First-principles data

A neutral Sb vacancy (V_{Sb}) in BiSbN₂F₂ (No. 15) (24-atom supercell, referenced to the pure elements) was studied in PBE+D3 (remark: doubtful: it includes the strain energy of another functional's geometry), where its ΔEf equals 8.11 eV.
Within DFT-PBE, Mo2Si3C5 (R3m) is found to have an a of 3.117 Å and a c-axis length of 40.76 Å.
Within DFT (LDA), S on the P site (S_{P}) in ZnGeP₂ (ZGP) (No. 115) (1-in-16 replacement) is found to have a ΔE_sub of -0.18 eV.
Si₃Ge₂C₃ (No. 42) was studied in SCAN, where its E_f equals 0.29 eV/atom.
Within PW91, a (11-20)-oriented WC-type molybdenum mononitride surface (7.2 Å thin film) is found to have a work function φ of 4.38 eV. In the lab, MoN (phase not stated) shows a work function of 5.33 eV (capacitor top electrode material).
Within DFT-PBEsol, the (11-20) facet of YAlO₃ (yttrium monoaluminate) (No. 167) (10.5 Å thin film) is found to have a surface energy per unit area of 1.47 J m-2.
Neutral Ge on the Si site (Ge_{Si}) (site 2 of 3) in GeSi₇ (No. 146) (Ge-rich case, periodic cell with 32 atoms) was studied in DFT-PBEsol, where its ΔEf equals 0.19 eV.
Within DFT (LDA), Br on the S site (Br_{S}) in Hg₃S₂Te (No. 5) (1-in-8 replacement) (remark: doubtful: it includes the strain energy of another functional's geometry) is found to have a ΔE_sub of 0.12 eV.
Within DFT-PBEsol, a neutral Fe vacancy (V_{Fe}) in L10 NiFe (No. 123) (cell size N_atoms = 32) is found to have an average outward displacement of the defect's nearest neighbors of -0.028 Å and a largest atomic shift in the host crystal of 0.056 Å.
a (100)-oriented TiCoNiSi₂ surface (No. 119) (7.1 Å thin film) was studied in DFT-PBE, where its work function φ equals 4.44 eV.
a (11-20)-oriented HgZnTe₂ surface (No. 160) (4.4 Å thin film) was studied in DFT-HSE06, where its electron affinity equals 3.18 eV.
A two-dimensional crystal of Bi2Te3-type diindium tritelluride (1-layer) was studied in DFT-PBE, where its work function φ equals 5.27 eV.
The (010) surface of Al4PAs3 (Cm) (7.9 Å film) was studied in DFT-r2SCAN, where its mean nearest-neighbor separation equals 2.380 Å, its vertical distance between the film's topmost and bottommost nuclei equals 6.464 Å and its shortest nearest-neighbor distance equals 2.297 Å.
A two-dimensional crystal of VMoO₅ (vanadyl molybdate) (No. 85) (1-layer) was studied in r2SCAN+rVV10, where its maximum atom-resolved spin moment equals 0.628 μ_B.
P on the O site (P_{O}) (5-fold site) in RbLaTiO₄ (No. 107) (1-in-20 replacement) was studied in DFT-PBEsol, where its net spin magnetisation per cell equals 1 μ_B and its maximum atom-resolved spin moment equals 0.478 μ_B.
MgGeN₂ (magnesium germanium nitride) (No. 156) was studied in DFT-HSE06, where its theoretical bandgap equals 1.36 eV. As measured, MgGeN2 (Pna21) has a band gap of 4.28 eV (film, optical transmittance).